First-principles data

Crystal	Space group	experiment	Method	Result
Sc8Zr2ZnHg	I4/mmm	-	r2SCAN	density of states within about 0.4 eV of the Fermi energy 1.274 states/eV per atom
Sn4PbGeSi2	Cm	-	HISS	density of states within about 0.4 eV of the Fermi energy 0.045 states/eV per atom
Mn3Pt	Pm-3m	ordered moment 3 μB (for Mn, give or take 0.3, at 77 K, by neutron diffraction, on a powder)	PBEsol	density of states within about 0.4 eV of the Fermi energy 1.315 states/eV per atom; spin polarization near E_F 10.93 %; highest spin magnetic moment among all atomic sites 0.622 Bohr magnetons
BaCaMg2Au4Sn2	C222	-	PBEsol	density of states within about 0.4 eV of the Fermi energy 0.501 states/eV per atom; Voigt–Reuss–Hill shear modulus 17.69 GPa; modulus of elasticity (Hill average) 48.79 GPa; maximum zone-centre vibrational frequency of the computational cell 239.9 1/cm; formation energy referenced to the I-4m2 phases of BaMgAu2Sn and CaMgAu2Sn 7.111 meV atom⁻¹; ν (Hill average) 0.379
ZnPbBiSb	Cc	-	PBEsol	density of states within about 0.4 eV of the Fermi energy 0.241 states/eV per atom; Voigt–Reuss–Hill shear modulus 14.89 GPa; modulus of elasticity (Hill average) 39.53 GPa; maximum zone-centre vibrational frequency of the computational cell 201.7 1/cm; ν (Hill average) 0.327; longitudinal sound velocity v_l (polycrystalline) 2.796 km s⁻¹
CuAgGaAlO4	I-4	-	GAM	density of states within about 0.4 eV of the Fermi energy 0.611 states/eV per atom
CaCo2B2O	I4/mmm	-	r2SCAN	density of states within about 0.4 eV of the Fermi energy 0.211 states/eV per atom; maximum zone-centre vibrational frequency of the computational cell 618.6 1/cm
VTaNbC3	P-3m1	-	r2SCAN+rVV10	density of states within about 0.4 eV of the Fermi energy 0.401 states/eV per atom